{"compound": "Mg2AlSbN4", "space_group": "Pmn21", "system": "uniaxial strain ε = +1.5% along [001]", "method": "HSE06", "calculated Eg [eV]": 3.07}
{"compound": "Fe6Ga2N", "space_group": "P4/mmm", "method": "PBEsol+DMFT", "largest long-lived d-shell local moment in the paramagnetic state [Bohr magnetons]": 1.689, "largest instantaneous d-shell magnetic moment [Bohr magnetons]": 2.276}
{"compound": "Cs2NaMnH6", "space_group": "P-3m1", "system": "-1.5% (0001) biaxial strain", "method": "v2-sregTM", "magnetic moment per atom [μ_B/atom]": 0.20}
{"compound": "In2Al4As3P3", "space_group": "P3m1", "system": "-0.75% biaxial strain in the (0001) plane", "method": "HSE06", "strain along the (0001) plane normal [%]": 0.399}
{"compound": "TaMoAsP", "space_group": "Imm2", "system": "uniaxial strain ε = +1.5% along [100]", "method": "LDA", "electronic DOS in a window of about ±0.2 eV centered on the Fermi energy [states/eV per atom]": 0.403, "mean Fermi velocity ⟨vF⟩ [10⁵ m/s]": 4.591}
{"compound": "Ni5AgIn9", "space_group": "P31m", "system": "+1% (0001) biaxial strain", "method": "SOGGA", "electronic DOS in a window of about ±0.4 eV centered on the Fermi energy [states/eV per atom]": 0.326}
{"compound": "MnFe5Co2", "space_group": "Pmmm", "system": "with the lattice vectors of MnFe5Pd2", "method": "r²SCAN", "average distance from each atom to its closest neighbor [Å]": 2.551, "Co-site bond length averaged over the 14 nearest neighbours [Å]": 2.753}
{"compound": "cotunnite-type lead bromide", "method": "PBEsol", "atomic volume [Å^3/atom]": 29.8, "expt.": "volume 30.34 Å³/atom (diffraction)"}
{"compound": "Hf4N3", "space_group": "R-3m", "system": "-3% biaxial strain in the (0001) plane", "method": "r²SCAN", "electronic DOS in a window of about ±0.2 eV centered on the Fermi energy [states/eV per atom]": 0.372, "strain energy [meV atom⁻¹]": 40.64, "average in-plane stress (tensile positive) [GPa]": -16.81}
{"compound": "TiPdZn6", "space_group": "C2/m", "method": "PBEsol", "ΔEf [eV/atom]": -0.19}
{"compound": "BaOsF6", "space_group": "R-3m", "method": "LDA", "largest local spin magnetic moment μ_spin [Bohr magnetons]": 1.534}
{"compound": "Y6Cu4AgAu", "space_group": "I4/mmm", "method": "PBEsol", "C33 [GPa]": 124.9, "C44 [GPa]": 38.24, "Poisson's ratio (Hill)": 0.311, "speed of sound (longitudinal, polycrystalline) [km s⁻¹]": 4.201, "polycrystalline shear wave velocity [km s⁻¹]": 2.200, "Debye temperature from elastic wave velocities [K]": 265.8}
{"compound": "PbZnSeTe", "space_group": "P3m1", "method": "WC", "calculated Eg [eV]": 0.64}
{"compound": "SrTeWO6", "space_group": "P3", "method": "PBEsol", "remark": "doubtful: two programs disagree under PBEsol", "electron effective mass [m_e]": 7.12}
{"compound": "LaP", "space_group": "Pm-3m", "method": "r²SCAN", "ΔEf [eV/atom]": -1.41, "expt.": "LaP (NaCl type, Fm-3m): formation enthalpy -72.2 kcal/mol"}
{"compound": "Zr6C", "space_group": "P-31m", "method": "r²SCAN", "electronic DOS in a window of about ±0.2 eV centered on the Fermi energy [states/eV per atom]": 0.771}
{"compound": "Co8NiPt", "space_group": "P3m1", "method": "r²SCAN", "remark": "doubtful: it includes the strain energy of another functional's geometry", "ΔEf [eV/atom]": 0.01}
{"compound": "TaRhCu2Ni2", "space_group": "Imm2", "method": "HISS", "atomic volume [Å^3/atom]": 12.1}
{"compound": "sodium bismuth sulfide", "space_group": "Pm", "method": "PBEsol", "atomic volume [Å^3/atom]": 23.4}
{"compound": "AgAl5", "space_group": "P-3m1", "method": "HSE06", "remark": "doubtful: it includes the strain energy of another functional's geometry", "ΔEf [eV/atom]": -0.01}
{"compound": "Pb3ZrTi2O9", "space_group": "P4/mmm", "system": "under 1.5 GPa pressure", "method": "rSCAN", "hole conductivity effective mass (directional harmonic mean) [m_e]": 0.460}
{"compound": "NaCdF3", "space_group": "Pm-3m", "method": "PBEsol+D3(BJ)", "GH [GPa]": 18.47, "Young's modulus (Voigt–Reuss–Hill average) [GPa]": 50.79, "C11 [GPa]": 134.6, "C12 [GPa]": 33.94, "C44 [GPa]": 7.98}
{"compound": "YZrSbO6", "space_group": "P-31m", "method": "MACE-MPA-0 (machine-learned potential)", "polycrystalline shear wave velocity [km s⁻¹]": 3.226, "Debye temperature from elastic wave velocities [K]": 444.2}
{"compound": "K2TaNbO6", "space_group": "Cm", "system": "+2% uniaxial strain along [001]", "method": "r²SCAN", "static dielectric constant": 70.6, "expt.": "KTa0.50Nb0.50O3 (alloy): static permittivity 290 (at 12.5 GHz, 350 nm film on R-plane sapphire, resonant cavity)"}
{"compound": "ordered Hf0.5Zr0.5B2", "space_group": "P6/mmm", "system": "-3% (10-10) biaxial strain", "method": "HSE06", "calculated Eg [eV]": 0.00}
{"compound": "NaLiSnF6", "space_group": "P312", "method": "PET-OMat-S (machine-learned potential)", "frequency of the lowest Γ-point optical mode (negative values denote imaginary frequencies) [1/cm]": 114.9}
{"compound": "CaLaY2Te4", "space_group": "Imma", "system": "Imma-type order, 62% pairs of dissimilar atoms", "method": "PBEsol", "atomic volume [Å^3/atom]": 29.9}
{"compound": "Hf2RhCu3", "space_group": "P4mm", "method": "r²SCAN", "ρ_calc [g/cm3]": 11.87, "average distance from each atom to its closest neighbor [Å]": 2.679, "unit-cell edge length a [Å]": 3.321, "c-axis lattice parameter [Å]": 8.247, "Cu-site bond length averaged over the 10 nearest neighbours [Å]": 2.720}
{"compound": "Bi2RuAlO6", "space_group": "R-3m", "method": "r²SCAN", "electronic DOS in a window of about ±0.2 eV centered on the Fermi energy [states/eV per atom]": 0.286, "spin polarisation near the Fermi level [%]": -99.99, "largest local spin magnetic moment μ_spin [Bohr magnetons]": 0.787}
{"compound": "NiAs-type barium oxide", "space_group": "P63/mmc", "system": "-3% (10-10) biaxial strain", "method": "HSE06", "electron effective mass [m_e]": 0.56, "expt.": "unstrained BaO (phase not stated): electron mass 0.59 m_e (600 K, Hall mobility)"}
{"compound": "SnPb3SSe3", "space_group": "I4mm", "method": "r²SCAN", "ΔEf [eV/atom]": -0.61}
{"compound": "ScPt5Sn2", "space_group": "I4/mmm", "method": "PET-OMAD-S (machine-learned potential)", "GH [GPa]": 33.59, "Young's modulus (Voigt–Reuss–Hill average) [GPa]": 94.29, "C11 [GPa]": 215.7, "C12 [GPa]": 135.5, "C13 [GPa]": 145.7, "C33 [GPa]": 182.7}